Relaxed structures from a DFT study of Ir on Y's site in Y3Al5O12 (Ia-3d)

They can include metastable forms and reference structures, such as a clean host or a free molecule. Learned potentials proposed many of the starting structures, and made any amorphous part.

A periodic cell (Al20IrO48Y11, charge +1, atomic moments summing to 0.9 μB), relaxed in r2SCAN with forces of up to 0.25 eV/Å left:
80
Lattice="6.0052 6.0052 -6.0052 6.0052 6.0052 6.0052 6.0052 -6.0052 -6.0052" pbc="T T T"
O 11.752 0.678 -10.186
Al 10.58 0.018 -9.032
Al 9.022 2.998 -9.003
O 13.213 2.349 -8.587
O 9.414 1.205 -8.404
Al 11.963 3.012 -7.478
O 8.418 3.368 -7.215
O 7.777 -0.378 -6.617
O 6.614 -4.198 -6.392
O 11.396 1.779 -6.365
O 12.602 4.22 -6.37
Al 8.997 -1.509 -6.018
Al 11.982 0.007 -5.996
Y 8.989 1.495 -6.003
Al 9.001 4.508 -5.983
Y 15.027 4.528 -5.992
Al 6.048 6.003 -5.981
O 6.574 1.772 -5.68
O 10.235 -0.385 -5.457
O 7.8 5.649 -5.386
O 13.794 6.373 -5.396
O 8.404 -2.637 -4.779
O 14.414 2.651 -4.805
O 9.61 3.369 -4.783
Y 6.01 -2.989 -4.532
Al 5.985 2.973 -4.52
Y 11.997 3.018 -4.496
O 6.362 -0.602 -4.232
O 12.401 0.595 -4.24
O 11.597 5.397 -4.216
O 8.677 1.164 -3.631
O 15.428 4.81 -3.602
O 9.265 7.207 -3.543
O 4.76 2.379 -3.389
O 7.21 3.408 -3.385
O 13.238 8.409 -3.38
Al 9.04 -2.953 -3.003
Y 4.497 0.008 -3
Al 7.501 -0.001 -3.019
Y 10.518 0.006 -2.995
Al 3.012 3.009 -3.008
Al 8.947 2.968 -3.033
Al 10.462 5.988 -3.007
Y 13.513 6.01 -3.003
Ir 7.584 6.306 -2.718
O 4.806 -2.394 -2.648
O 10.766 2.455 -2.637
O 13.231 3.62 -2.649
O 8.625 -1.224 -2.398
O 2.625 1.221 -2.395
O 9.153 4.896 -2.404
O 5.828 5.46 -1.867
O 6.379 0.605 -1.792
O 11.6 6.591 -1.808
Y 6.038 2.986 -1.546
Al 12.01 3.015 -1.517
Y 12.035 9.027 -1.511
O 8.426 2.629 -1.21
O 3.627 3.388 -1.228
O 9.637 8.675 -1.232
O 7.803 6.481 -0.712
O 4.209 -0.369 -0.611
O 10.249 0.374 -0.572
O 11.369 4.223 -0.395
Al 5.991 0.006 -0.002
Y 2.97 1.489 -0.028
Al 9.015 1.498 0.007
Y 8.99 4.486 0.023
Al 11.992 6.003 -0.023
Al 9.067 7.561 -0.006
O 6.629 4.241 0.341
O 5.386 1.789 0.378
O 11.417 10.231 0.378
O 10.189 6.36 0.592
O 9.625 2.633 1.216
Al 6.025 3.011 1.48
O 8.64 4.786 2.393
O 4.798 3.607 2.611
Al 7.515 6.004 3.005
O 6.38 5.406 4.218

A periodic cell (Al20IrO48Y11, charge +1, atomic moments summing to 2.8 μB), relaxed in r2SCAN:
80
Lattice="6.0052 6.0052 -6.0052 6.0052 6.0052 6.0052 6.0052 -6.0052 -6.0052" pbc="T T T"
O 11.833 0.582 -10.143
Al 10.556 -0.001 -9.022
O 13.223 2.467 -8.622
O 9.415 1.197 -8.423
Al 11.983 3.014 -7.501
O 8.413 3.349 -7.244
O 7.781 -0.375 -6.63
O 6.593 -4.216 -6.387
O 11.399 1.778 -6.388
O 12.596 4.224 -6.369
Al 9.007 -1.506 -6.031
Y 9.004 1.493 -6.025
Al 9.025 4.48 -6.034
Y 15.008 4.509 -6.015
O 6.591 1.777 -5.672
O 10.247 -0.379 -5.47
O 7.788 5.604 -5.484
O 13.785 6.376 -5.41
O 8.412 -2.64 -4.808
O 14.419 2.652 -4.796
O 9.611 3.37 -4.795
Y 6.033 -2.969 -4.512
Al 5.979 2.988 -4.541
Y 12.006 3.006 -4.513
O 6.376 -0.615 -4.237
O 12.367 0.614 -4.214
O 11.594 5.403 -4.215
O 8.641 1.195 -3.634
O 15.422 4.805 -3.617
O 9.175 7.122 -3.601
O 4.787 2.387 -3.387
O 7.217 3.536 -3.418
O 13.228 8.396 -3.39
Al 8.971 -2.978 -2.996
Y 4.501 -0.002 -3.017
Al 7.497 -0.003 -3.018
Y 10.504 -0.003 -3.018
Al 8.97 2.975 -3.039
Ir 7.502 6.001 -3.021
Al 10.455 6.004 -3.017
Y 13.508 6.003 -3.018
O 4.786 -2.39 -2.649
O 10.763 2.448 -2.64
O 13.23 3.611 -2.645
O 8.643 -1.198 -2.4
O 2.625 1.218 -2.406
O 9.176 4.884 -2.433
O 5.829 5.418 -1.899
O 6.376 0.609 -1.798
O 11.595 6.603 -1.818
Y 6.032 2.963 -1.521
Al 12.003 3.012 -1.515
Y 12.007 9 -1.522
O 8.411 2.634 -1.227
O 3.636 3.392 -1.247
O 9.611 8.637 -1.238
O 4.212 -0.371 -0.628
O 10.246 0.375 -0.568
O 7.786 6.403 -0.547
O 11.369 4.23 -0.406
Y 2.967 1.495 -0.052
Al 5.987 -0.005 -0.007
Al 9.006 1.501 -0.004
Y 8.971 4.507 0.021
Al 6.034 6.024 0.012
Al 11.992 6.004 -0.023
Al 9.026 7.525 -0.001
O 5.364 1.769 0.377
O 6.593 4.213 0.35
O 11.399 10.23 0.353
O 10.219 6.371 0.6
O 9.64 2.609 1.215
Al 5.998 2.99 1.483
O 8.63 4.783 2.376
O 4.758 3.55 2.611
Al 9.017 2.992 2.989
Al 7.508 6.003 2.987
Al 9.018 9.014 2.985
O 6.364 5.388 4.185
Al 6.034 5.983 5.964

A periodic cell (Al20IrO48Y11, atomic moments summing to 1.9 μB), relaxed in r2SCAN with forces of up to 0.18 eV/Å left:
80
Lattice="6.0052 6.0052 -6.0052 6.0052 6.0052 6.0052 6.0052 -6.0052 -6.0052" pbc="T T T"
O 11.787 0.603 -10.169
Al 10.568 -0.005 -9.009
Al 14.969 3 -9.009
O 13.225 2.552 -8.638
O 9.411 1.2 -8.422
Al 11.997 3.021 -7.508
O 8.409 3.347 -7.242
O 7.786 -0.368 -6.634
O 6.603 -4.218 -6.39
O 11.397 1.785 -6.396
O 12.592 4.227 -6.355
Al 9.009 -1.502 -6.034
Y 9.008 1.494 -6.028
Al 9.022 4.483 -6.038
Y 15.007 4.508 -6.025
O 6.596 1.78 -5.671
O 10.241 -0.373 -5.463
O 7.772 5.589 -5.488
O 13.788 6.376 -5.41
O 8.409 -2.625 -4.817
O 14.423 2.665 -4.794
O 9.619 3.371 -4.803
Y 6.035 -2.994 -4.493
Al 5.983 2.986 -4.536
Y 12.011 2.996 -4.511
O 6.381 -0.603 -4.231
O 12.343 0.623 -4.204
O 11.603 5.407 -4.213
O 9.242 7.153 -3.677
O 8.65 1.204 -3.632
O 15.412 4.808 -3.615
O 4.792 2.392 -3.382
O 7.231 3.545 -3.43
O 13.223 8.391 -3.384
Ir 7.51 5.858 -3.158
Y 4.495 -0.004 -3.02
Al 7.51 -0.004 -3.014
Y 10.507 -0.003 -3.019
Al 8.992 2.989 -3.028
Al 10.444 6.017 -3.02
Y 13.508 6.004 -3.015
O 4.773 -2.384 -2.638
O 10.773 2.444 -2.635
O 13.227 3.612 -2.644
O 8.669 -1.186 -2.394
O 2.623 1.216 -2.418
O 9.23 4.853 -2.408
O 5.754 5.341 -1.86
O 6.376 0.596 -1.8
O 11.6 6.606 -1.815
Y 6.024 2.993 -1.518
Al 12.006 3.015 -1.507
Y 12 8.999 -1.52
O 8.401 2.631 -1.228
O 3.614 3.373 -1.238
O 9.611 8.629 -1.232
O 4.21 -0.369 -0.625
O 10.238 0.379 -0.57
O 7.783 6.388 -0.471
O 11.388 4.229 -0.391
Al 5.986 -0.001 -0.004
Y 2.972 1.494 -0.026
Al 9.004 1.508 -0.001
Y 8.97 4.532 -0.002
Al 6.039 6.016 -0.019
Al 11.994 6.003 -0.018
Al 9.011 7.517 0.004
O 5.383 1.777 0.359
O 6.597 4.203 0.367
O 11.39 10.222 0.357
O 10.232 6.384 0.607
O 9.621 2.624 1.213
Al 5.995 2.985 1.488
O 8.622 4.789 2.386
O 4.762 3.553 2.616
Al 9.015 2.997 2.987
Al 7.494 6.007 2.985
Al 9.018 9.016 2.989
O 6.353 5.388 4.189
Al 6.015 5.992 5.978

A periodic cell (Al20IrO48Y11, charge -1, atomic moments summing to 0.9 μB), relaxed in r2SCAN with forces of up to 0.21 eV/Å left:
80
Lattice="6.0052 6.0052 -6.0052 6.0052 6.0052 6.0052 6.0052 -6.0052 -6.0052" pbc="T T T"
O 11.825 0.52 -10.209
Al 10.627 -0.024 -9
Al 14.958 3.014 -8.99
O 13.211 2.636 -8.629
O 9.434 1.207 -8.468
Al 11.984 3.042 -7.502
O 8.422 3.315 -7.253
O 7.799 -0.363 -6.641
O 6.591 -4.213 -6.397
O 11.383 1.804 -6.389
O 12.592 4.234 -6.34
Al 9.045 4.465 -6.066
Al 9.013 -1.503 -6.023
Y 9.021 1.474 -6.039
Y 15.006 4.514 -6.009
O 6.601 1.789 -5.654
O 7.758 5.572 -5.707
O 13.792 6.392 -5.414
O 10.197 -0.371 -5.35
O 8.393 -2.622 -4.811
O 14.412 2.664 -4.786
O 9.616 3.345 -4.818
Y 6.046 -3.041 -4.478
Al 5.964 2.995 -4.534
Y 12.014 2.997 -4.508
O 6.378 -0.595 -4.228
O 12.343 0.641 -4.211
O 11.626 5.441 -4.219
O 8.614 1.231 -3.618
O 15.419 4.8 -3.618
O 9.281 7.238 -3.6
O 4.785 2.399 -3.372
O 7.198 3.606 -3.42
Ir 7.793 5.652 -3.411
O 13.223 8.382 -3.382
Y 4.49 0 -3.015
Al 7.5 0.001 -3.005
Y 10.499 0.003 -3.033
Al 9.011 2.974 -3.023
Al 15.008 3.008 -3.007
Al 10.479 6.048 -3.022
Y 13.545 6.008 -3.018
O 4.759 -2.372 -2.639
O 10.785 2.408 -2.632
O 13.214 3.623 -2.645
O 8.673 -1.165 -2.384
O 2.615 1.208 -2.427
O 9.389 4.769 -2.436
O 6.367 0.6 -1.797
O 11.627 6.62 -1.803
O 5.486 5.306 -1.654
Al 12.001 3.023 -1.502
Y 5.983 3.085 -1.5
Y 11.998 9.003 -1.52
O 8.39 2.648 -1.233
O 3.559 3.331 -1.217
O 9.601 8.644 -1.207
O 4.234 -0.372 -0.614
O 10.226 0.387 -0.577
O 11.397 4.234 -0.378
O 7.774 6.376 -0.443
Al 5.997 0.016 -0.008
Al 11.997 -0.012 -0.042
Y 2.956 1.482 0.006
Al 9.001 1.522 -0.011
Y 8.965 4.547 -0.011
Al 6.011 6.01 -0.024
Al 12.001 6.004 -0.009
Al 8.993 7.515 0.008
O 11.374 10.208 0.336
O 5.379 1.792 0.354
O 6.611 4.203 0.411
O 10.234 6.395 0.603
O 9.621 2.639 1.198
Al 5.991 2.98 1.502
O 8.62 4.787 2.387
O 4.761 3.549 2.629
Al 9.019 2.99 2.976
Al 7.483 6.002 2.977
O 6.312 5.377 4.152

A periodic cell (Al40IrO96Y23, atomic moments summing to 1.9 μB), relaxed in r2SCAN:
160
Lattice="0 0 -12.0104 0 12.0104 0 12.0104 0 0" pbc="T T T"
Al 9.001 1.499 -11.994
Y 9.014 4.499 -12.002
Al 5.991 12.006 -12.007
O 0.598 7.784 -11.662
O 5.386 1.773 -11.624
O 6.61 4.209 -11.633
O 11.4 10.225 -11.633
O 1.771 11.613 -11.52
O 7.781 0.362 -11.396
O 4.227 5.626 -11.404
O 10.224 6.373 -11.404
O 9.627 2.619 -10.782
O 2.406 3.369 -10.794
O 8.41 8.644 -10.796
O 3.614 9.385 -10.793
Y 0.04 3.011 -10.493
Al 6.014 2.986 -10.506
Y 6.001 9.008 -10.512
Al 12.005 8.992 -10.523
O 0.379 5.407 -10.222
O 6.375 6.617 -10.217
O 5.6 11.402 -10.206
O 11.785 0.656 -10.138
O 3.228 1.133 -9.654
O 8.642 4.789 -9.614
O 2.663 7.202 -9.621
O 9.413 10.812 -9.616
O 7.233 2.388 -9.369
O 4.777 3.548 -9.379
O 10.791 8.395 -9.382
O 1.233 9.497 -9.405
Ir 1.501 0.037 -8.97
Y 7.506 -0.001 -9.008
Al 10.57 0.001 -9.01
Al 2.98 3.009 -8.995
Al 9.023 3 -9.004
Al 1.515 6.006 -9.009
Y 4.512 6.005 -9.008
Al 7.513 6.005 -9.008
Y 10.515 6.007 -9.008
Al 2.975 9.004 -9.022
Al 9.022 9.011 -9.013
Al 4.444 12.009 -9.007
O 1.235 2.497 -8.605
O 10.794 3.615 -8.635
O 4.775 8.464 -8.636
O 7.233 9.622 -8.646
O 9.413 1.199 -8.4
O 2.658 4.804 -8.395
O 8.641 7.222 -8.399
O 3.228 10.881 -8.351
O 11.786 11.364 -7.875
O 5.601 0.608 -7.809
O 6.376 5.393 -7.798
O 0.38 6.603 -7.794
Y 6.003 3.003 -7.503
Al 12.002 3.018 -7.492
Y 0.044 9.002 -7.529
Al 6.013 9.025 -7.509
O 3.615 2.626 -7.223
O 8.411 3.366 -7.22
O 2.408 8.64 -7.218
O 9.628 9.394 -7.234
O 10.225 5.638 -6.612
O 4.227 6.382 -6.612
O 7.781 11.649 -6.62
O 1.768 0.403 -6.511
O 11.399 1.785 -6.381
O 0.599 4.226 -6.356
O 6.61 7.801 -6.383
O 5.387 10.236 -6.389
Al 0.024 0.014 -5.999
Al 5.991 0.004 -6.008
Al 3.011 1.516 -5.99
Y 9.01 1.505 -6.005
Y 3.001 4.51 -6.005
Al 9.011 4.506 -6.007
Al 0.003 6.009 -6.003
Al 6.009 6.007 -6.006
Al 3.014 7.513 -6.002
Y 9.016 7.513 -6.014
Y 2.963 10.526 -5.997
Al 9 10.512 -6.022
O 6.603 1.788 -5.641
O 5.401 4.219 -5.634
O 11.405 7.791 -5.647
O 0.598 10.224 -5.639
O 10.237 11.64 -5.46
O 4.22 0.373 -5.393
O 7.795 5.64 -5.406
O 1.796 6.38 -5.4
O 2.405 2.652 -4.782
O 9.613 3.374 -4.789
O 3.611 8.648 -4.788
O 8.404 9.385 -4.798
Y 0.003 3.004 -4.498
Al 6.003 3.001 -4.502
Y 5.999 9.016 -4.509
Al 12.002 9.005 -4.513
O 0.345 0.613 -4.203
O 11.64 5.405 -4.217
O 5.64 6.612 -4.218
O 6.372 11.404 -4.219
O 8.638 1.21 -3.615
O 3.374 4.791 -3.603
O 9.375 7.221 -3.611
O 2.624 10.796 -3.601
O 4.789 2.396 -3.37
O 7.219 3.602 -3.367
O 1.208 8.402 -3.38
O 10.788 9.614 -3.382
Al 1.489 -0.001 -3.002
Y 4.499 0 -3
Al 7.502 0 -3.003
Y 10.502 0 -3.002
Al 3 3.005 -2.999
Al 9.005 3.001 -3
Y 1.502 6.005 -3.003
Al 4.508 6.004 -3.003
Y 7.507 6.005 -3.003
Al 10.507 6.005 -3.003
Al 3.001 9.004 -3.005
Al 9.007 9.009 -3.005
O 10.787 2.396 -2.626
O 1.207 3.607 -2.628
O 7.221 8.408 -2.638
O 4.791 9.613 -2.635
O 2.623 1.213 -2.405
O 9.374 4.789 -2.396
O 3.374 7.217 -2.403
O 8.639 10.801 -2.391
O 6.373 0.608 -1.786
O 5.64 5.397 -1.787
O 11.64 6.604 -1.79
O 0.341 11.398 -1.805
Y 5.998 2.994 -1.495
Al 12 3.006 -1.494
Y 0.004 9.008 -1.508
Al 6.005 9.008 -1.502
O 8.404 2.625 -1.207
O 3.609 3.361 -1.217
O 9.614 8.636 -1.217
O 2.406 9.356 -1.224
O 1.795 5.628 -0.606
O 7.794 6.37 -0.6
O 4.223 11.636 -0.612
O 10.239 0.371 -0.544
O 0.596 1.789 -0.368
O 11.403 4.22 -0.36
O 5.401 7.791 -0.371
O 6.604 10.222 -0.363
Y 2.959 1.479 -0.006
Al 3.012 4.495 -0.003
Al 0.003 6.003 -0.004
Al 6.008 6.003 0.001
Y 3 7.5 0.001
Al 9.011 7.505 0.001
Al 3.009 10.495 -0.015
Y 9.012 10.506 0.001
Al 0.029 11.996 -0.004

A periodic cell (Al40IrO96Y23, charge +2), relaxed in r2SCAN with forces of up to 0.11 eV/Å left:
160
Lattice="0 0 -12.0104 0 12.0104 0 12.0104 0 0" pbc="T T T"
Al 11.997 0.011 -12.006
Al 8.988 1.507 -11.995
Al 3.007 4.513 -11.999
Al 6.011 6.006 -12.007
Al 5.981 12.008 -12.004
Al 2.986 10.509 -11.943
O 5.37 1.777 -11.624
O 6.616 4.213 -11.638
O 0.619 7.829 -11.612
O 11.41 10.266 -11.633
O 7.771 0.37 -11.4
O 4.217 5.64 -11.379
O 10.237 6.376 -11.403
O 1.737 11.638 -11.207
O 9.645 2.616 -10.785
O 2.4 3.359 -10.784
O 8.429 8.647 -10.792
O 3.606 9.386 -10.752
Y 0.027 3.043 -10.533
Al 6.028 2.986 -10.515
Y 6.026 9.001 -10.507
Al 0.02 9.076 -10.51
O 0.377 5.399 -10.228
O 6.377 6.617 -10.21
O 5.609 11.395 -10.208
O 11.785 0.653 -10.098
O 3.231 1.088 -9.662
O 8.666 4.783 -9.603
O 2.607 7.254 -9.585
O 9.407 10.811 -9.624
O 7.245 2.39 -9.378
O 4.782 3.538 -9.391
O 10.863 8.431 -9.363
O 1.268 9.812 -9.381
Al 4.484 -0.001 -9.008
Y 7.508 -0.001 -9.009
Al 10.532 0 -9.009
Al 3.018 2.998 -9.019
Al 9.035 2.995 -9.006
Al 1.497 6.005 -9.008
Y 4.506 6.005 -9.008
Al 7.526 6.005 -9.009
Y 10.52 6.006 -9.008
Al 3.019 9.012 -8.997
Al 9.036 9.015 -9.011
Ir 1.503 12.007 -9.011
O 10.862 3.581 -8.652
O 1.268 2.201 -8.637
O 4.782 8.471 -8.625
O 7.245 9.619 -8.639
O 9.407 1.2 -8.394
O 2.607 4.757 -8.431
O 8.666 7.227 -8.413
O 3.232 10.92 -8.355
O 11.785 11.357 -7.92
O 5.609 0.614 -7.808
O 6.377 5.393 -7.807
O 0.377 6.613 -7.788
Al 0.02 2.935 -7.507
Y 6.026 3.008 -7.51
Y 0.027 8.968 -7.483
Al 6.029 9.024 -7.501
O 3.606 2.624 -7.264
O 8.428 3.363 -7.225
O 2.4 8.651 -7.233
O 9.645 9.395 -7.231
O 1.737 0.371 -6.808
O 10.237 5.634 -6.612
O 4.218 6.37 -6.637
O 7.771 11.64 -6.618
O 11.41 1.744 -6.385
O 0.619 4.182 -6.404
O 6.616 7.797 -6.378
O 5.37 10.233 -6.393
Al 2.986 1.501 -6.074
Al 5.981 0.002 -6.013
Y 8.99 1.498 -6
Y 3.01 4.497 -6.004
Al 9.021 4.502 -6.005
Al 0.005 5.992 -6.007
Al 6.011 6.004 -6.01
Al 3.007 7.497 -6.018
Y 9.016 7.503 -6.004
Y 2.978 10.486 -5.965
Al 8.988 10.504 -6.022
Al 11.999 12 -6.011
O 6.587 1.783 -5.645
O 5.395 4.217 -5.646
O 11.418 7.798 -5.629
O 0.606 10.235 -5.649
O 10.234 11.627 -5.47
O 4.154 0.355 -5.428
O 7.799 5.633 -5.409
O 1.792 6.364 -5.415
O 2.386 2.604 -4.827
O 9.62 3.362 -4.791
O 3.598 8.631 -4.797
O 8.4 9.381 -4.795
Al 5.994 3.003 -4.506
Y 12.006 3.004 -4.512
Y 5.999 9.006 -4.502
Al 12.009 9.02 -4.495
O 0.399 0.577 -4.252
O 11.648 5.393 -4.223
O 5.634 6.608 -4.223
O 6.351 11.415 -4.225
O 8.64 1.201 -3.615
O 3.368 4.785 -3.616
O 9.382 7.225 -3.607
O 2.628 10.79 -3.61
O 4.779 2.396 -3.374
O 7.217 3.6 -3.375
O 1.214 8.416 -3.362
O 10.798 9.639 -3.368
Al 1.509 0 -3.003
Y 4.496 0 -3.003
Al 7.49 0 -3.003
Y 10.51 0 -3.003
Al 3 3.001 -3.017
Al 9.005 2.999 -3.004
Y 1.503 6.004 -3.004
Al 4.502 6.004 -3.004
Y 7.508 6.004 -3.003
Al 10.514 6.005 -3.003
Al 3.001 9.009 -2.99
Al 9.005 9.011 -3.003
O 10.799 2.371 -2.638
O 1.214 3.594 -2.645
O 7.216 8.41 -2.632
O 4.779 9.615 -2.632
O 2.628 1.22 -2.396
O 9.382 4.785 -2.4
O 3.368 7.224 -2.392
O 8.639 10.809 -2.391
O 6.35 0.595 -1.781
O 5.633 5.402 -1.783
O 11.648 6.617 -1.783
O 0.4 11.434 -1.754
Y 6 3.004 -1.505
Al 12.009 2.991 -1.511
Al 5.995 9.007 -1.501
Y 12.006 9.006 -1.495
O 8.4 2.63 -1.211
O 3.598 3.379 -1.21
O 9.621 8.647 -1.215
O 2.387 9.406 -1.179
O 1.792 5.647 -0.593
O 7.799 6.376 -0.598
O 4.154 11.655 -0.578
O 10.234 0.384 -0.538
O 0.606 1.775 -0.357
O 11.418 4.212 -0.376
O 5.395 7.793 -0.361
O 6.587 10.226 -0.362
Y 2.979 1.524 -0.041
Y 9.016 4.507 -0.002
Al 0.005 6.018 0.001
Y 3.01 7.514 -0.002
Al 9.021 7.508 -0.001
Y 8.99 10.512 -0.008

A periodic cell (Al40IrO96Y23, charge -2), relaxed in r2SCAN:
160
Lattice="0 0 -12.0104 0 12.0104 0 12.0104 0 0" pbc="T T T"
Al 0.023 0.008 -11.982
Y 9.019 4.504 -11.998
Al 0.005 5.997 -11.993
Al 9.007 7.509 -11.999
Y 9.026 10.517 -11.996
Y 2.968 1.459 -11.917
O 5.443 1.791 -11.663
O 6.613 4.217 -11.645
O 0.603 7.794 -11.646
O 11.384 10.217 -11.642
O 1.781 11.616 -11.604
O 7.805 0.364 -11.409
O 4.229 5.626 -11.432
O 10.224 6.385 -11.392
O 9.57 2.656 -10.799
O 2.387 3.403 -10.802
O 8.419 8.644 -10.782
O 3.659 9.348 -10.83
Y 0.035 2.91 -10.466
Al 5.995 3.004 -10.509
Al 0.004 9.018 -10.517
Y 6.02 9.014 -10.517
O 11.53 0.679 -10.325
O 0.376 5.429 -10.213
O 6.393 6.606 -10.235
O 5.646 11.409 -10.233
O 3.483 1.317 -9.686
O 8.638 4.8 -9.609
O 2.664 7.189 -9.648
O 9.394 10.81 -9.601
O 1.306 9.539 -9.46
O 7.208 2.401 -9.372
O 4.808 3.655 -9.374
O 10.821 8.429 -9.36
Al 4.453 0.037 -9.056
Y 7.507 0 -9.009
Al 10.56 0.048 -9.045
Al 2.98 2.974 -9.015
Al 9.002 3.005 -9.007
Al 1.523 5.995 -8.999
Y 4.526 5.982 -9.014
Al 7.517 6.017 -9.007
Y 10.528 6.002 -9
Al 3.061 8.951 -9.028
Al 9.034 9.029 -8.995
O 4.834 8.355 -8.655
O 1.222 2.595 -8.614
O 10.764 3.616 -8.623
O 7.229 9.615 -8.641
O 9.367 1.226 -8.407
O 2.681 4.821 -8.372
O 8.654 7.229 -8.403
O 3.498 10.705 -8.438
Ir 1.501 11.256 -8.253
O 5.619 0.593 -7.807
O 6.394 5.409 -7.788
O 0.385 6.591 -7.782
O 11.515 11.441 -7.703
Y 5.987 2.987 -7.514
Al 11.996 3.021 -7.493
Y 0.071 9.047 -7.488
Al 6.017 9.001 -7.513
O 3.629 2.634 -7.215
O 8.385 3.379 -7.213
O 2.455 8.533 -7.243
O 9.597 9.378 -7.202
O 10.221 5.637 -6.602
O 4.243 6.35 -6.584
O 7.785 11.643 -6.613
O 1.697 0.451 -6.536
O 6.619 7.789 -6.373
O 5.416 10.204 -6.375
O 11.354 1.822 -6.346
O 0.588 4.228 -6.339
Al 2.999 1.509 -6.015
Y 8.993 1.509 -6.012
Y 2.995 4.495 -6.017
Al 9.002 4.507 -6.003
Al 0.005 6.008 -5.997
Al 6.016 5.997 -6.004
Al 3.029 7.475 -5.985
Y 9.022 7.514 -6.01
Y 2.932 10.491 -6.045
Al 8.997 10.515 -5.998
Al 5.979 11.997 -6.026
Al 11.952 0.02 -5.949
O 6.595 1.774 -5.641
O 5.414 4.21 -5.635
O 11.412 7.784 -5.625
O 0.548 10.245 -5.53
O 4.192 0.352 -5.425
O 7.796 5.643 -5.393
O 1.797 6.362 -5.378
O 10.18 11.658 -5.352
O 2.4 2.638 -4.791
O 9.595 3.382 -4.781
O 3.602 8.628 -4.781
O 8.394 9.376 -4.787
Al 6.006 2.992 -4.507
Y 12 3.01 -4.491
Y 5.992 9.013 -4.511
Al 11.985 8.988 -4.472
O 0.339 0.64 -4.186
O 11.634 5.41 -4.203
O 5.64 6.606 -4.216
O 6.359 11.406 -4.226
O 8.62 1.227 -3.603
O 3.377 4.778 -3.602
O 9.374 7.219 -3.603
O 2.618 10.785 -3.588
O 4.789 2.385 -3.382
O 7.214 3.609 -3.375
O 1.205 8.38 -3.359
O 10.77 9.587 -3.347
Al 7.496 -0.001 -3.014
Y 10.487 0.007 -2.979
Al 2.998 2.985 -2.994
Al 8.999 3.006 -2.996
Y 1.501 5.996 -2.994
Al 4.508 5.992 -3.007
Y 7.507 6.004 -3.002
Al 10.505 6.01 -2.989
Al 2.997 9 -3.006
Al 8.997 9.006 -2.995
Al 1.48 12.001 -2.992
Y 4.485 12.004 -2.998
O 10.784 2.425 -2.624
O 1.211 3.617 -2.631
O 7.217 8.395 -2.64
O 4.793 9.605 -2.634
O 2.627 1.205 -2.425
O 9.37 4.796 -2.392
O 3.379 7.206 -2.408
O 8.619 10.791 -2.406
O 6.376 0.602 -1.797
O 5.644 5.395 -1.793
O 11.637 6.604 -1.775
O 0.321 11.375 -1.818
Y 5.995 2.991 -1.501
Al 12.008 3.018 -1.487
Y 0.007 9.019 -1.492
Al 6.012 9.006 -1.505
O 8.4 2.637 -1.214
O 3.612 3.352 -1.22
O 9.599 8.638 -1.208
O 2.415 9.341 -1.225
O 10.205 0.367 -0.652
O 1.793 5.634 -0.614
O 7.799 6.377 -0.607
O 4.25 11.627 -0.613
O 0.616 1.795 -0.4
O 5.418 7.784 -0.38
O 6.628 10.216 -0.377
O 11.401 4.222 -0.349
Al 6.012 0 -0.003
Al 9.018 1.502 -0.001
Al 3.006 4.49 -0.015
Al 6.015 5.999 -0.003
Y 3.013 7.494 -0.008
Al 3.018 10.495 -0.018
